Task: estimate the PBEsol result for K2SeS (space group P63mc) (+3% biaxial strain in the (0001) plane).
Answer: volume 32.1 Å³/atom

Q: What does LDA give for CrNNb (space group P4/nmm) (-1% uniaxial strain along [001])?
A: The volume is 10.6 Å³/atom.
As measured, unstrained CrNNb (P4/nmm) has a volume of 11.36 Å³/atom (diffraction).

Task: estimate the PET-OMat-S (machine-learned potential) result for Ag2AsS3 (space group Imm2) (-4.5% biaxial strain in the (100) plane, other dimensions held).
Answer: lowest optical-branch frequency at the BZ center (negative for an imaginary mode) 41.02 cm-1

Q: What does PET-OMat-S+D3(BJ) (machine-learned potential) give for ScBr2I (space group C2/m)?
A: The K_0 is 16 GPa.

Q: What does PET-OMAD-S (machine-learned potential) give for In2BiSb (space group P-4m2)?
A: The S-wave velocity of the polycrystalline material is 1.656 km/s and the Debye temperature (elastic) is 166.3 K.

Task: estimate the r2SCAN+rVV10 result for NNb2Ta (space group Cmmm).
Answer: density of electronic states g(E) within roughly 0.2 eV on either side of the Fermi level 0.568 states/eV per atom and Fermi-surface average of v_F 4.072 10⁵ m/s

Task: estimate the PBEsol result for La3O6Y (space group P3m1).
Answer: computed energy band gap 3.84 eV

Q: What does vdW-DF-cx give for SSe7Sn2W2 (space group P3m1)?
A: The density of electronic states g(E) within roughly 0.4 eV on either side of the Fermi level is 0.216 states/eV per atom.

Q: What does PET-OMAD-S (machine-learned potential) give for CuSSbSi (space group R3m)?
A: The Hill shear modulus is 30.03 GPa, the E_VRH is 78.25 GPa, the C11 is 119.6 GPa, the C12 is 45.54 GPa, the C13 is 32.36 GPa and the C33 is 135.6 GPa.

Task: estimate the r2SCAN result for ordered In0.8Al0.2N (space group R3m) (-1.5% uniaxial strain along [1-100]).
Answer: c lattice constant 42.62 Å, volumetric mass density 6.390 g/cc, average nearest-neighbor distance 2.067 Å, shortest N nearest-neighbour distance 1.860 Å, d_max from N to its first coordination shell 2.189 Å and average lateral strain 0.466 %

Q: What does LDA give for Mo2PtRh (space group Cmmm)?
A: The volume is 14.4 Å³/atom.

Q: What does r2SCAN give for BrCdCl5Fr2Mn (space group Cm)?
A: The total magnetic moment per atom is 0.50 Bohr magnetons per atom.

Q: What does r2SCAN give for alpha-dimagnesium tricarbide?
A: The volume is 12.5 Å³/atom.

Task: estimate the LDA result for Zn3CoN (space group P4/mmm) (-2% uniaxial strain along [001]).
Answer: total magnetic moment per atom 0.04 Bohr magnetons per atom

Q: What does HSE06 give for Cr3FeAl4 (space group P4/mmm) (remark: not the ground state; doubtful; without LO-TO splitting)?
A: The highest Γ-point phonon frequency is 329 cm-1.

Task: estimate the PBEsol+DMFT result for L12 FePd3 (space group Pm-3m) (at 2.5 GPa).
Answer: largest local d moment surviving at long times in the paramagnet 2.999 μB and max. instantaneous d moment 3.106 μB